Computed values

AlNb<sub>4</sub>Te<sub>8</sub> (001) surface in F-43m, no. 216, 16.9 Å thick film by revPBE => work function Φ 4.7 eV
O<sub>2</sub>V, (100)-oriented film, approximately 11 Å thick, with S on the outermost O sites by PBE => work function Φ 5.8 eV
Al<sub>4</sub>CuPt (11-20) surface in R-3m, no. 166, 4.1 Å thick film by r²SCAN+SOC => work function Φ 4.5 eV
NiPd (11-20) surface in R-3m, no. 166, 4.0 Å thick film by PBEsol => work function Φ 4.8 eV
Fe<sub>2</sub>Se<sub>4</sub>V in C2/m, no. 12, isolated sheet, number of layers: 1 by rev-vdW-DF2 => work function Φ 5.0 eV
Ga<sub>3</sub>Os (001) surface in P4<sub>2</sub>/mnm, no. 136, 16.9 Å thick film by vdW-DF2 => work function Φ 4.7 eV
PdPtTe<sub>4</sub> (010) surface in P2<sub>1</sub>/c, no. 14, 9.9 Å thick film by PBEsol => work function Φ 4.5 eV
Hf2Ti2NbN5 in Imm2, (010) surface, 6.6 Å film by r²SCAN => work function Φ 2.4 eV
BaPb<sub>3</sub> (0001) surface in R-3m, no. 166, 22.6 Å thick film by PBE => work function Φ 3.1 eV
TaSnSe2S2 in Pm, sheet, 2 layers by optB88-vdW (remark: doubtful) => work function Φ 5.5 eV
WMoTe4, As substituting for Te (site 4 of 4) in a sheet, 12.5% As by r²SCAN => work function Φ 4.4 eV
Fe (110) surface in Fm-3m, no. 225, 3.6 Å thick film by revPBE (remark: doubtful) => work function Φ 4.3 eV; vs measured: Fe (phase not stated): work function = 4.5 eV (single crystal, (110) face, stepped surface)
3R-S<sub>2</sub>Ta, isolated sheet, 4-layer by LDA => work function Φ 6.2 eV; vs measured: S2Ta (P63/mmc): work function = 5.6 eV
S<sub>2</sub>Se<sub>2</sub>VZr in Pm, no. 6, isolated sheet, 2-layer by vdW-DF-C09 => work function Φ 5.6 eV
hcp Au (0001) surface, 17.0 Å thick film by PBE (remark: doubtful: the k-mesh, or the interpolation on it, may be too coarse) => work function Φ 5.2 eV; vs measured: Au (Fm-3m): work function = 5.1 eV (photoelectric)
W2Ag in Fmmm, (001) surface, 13.9 Å film by WC => work function Φ 5.5 eV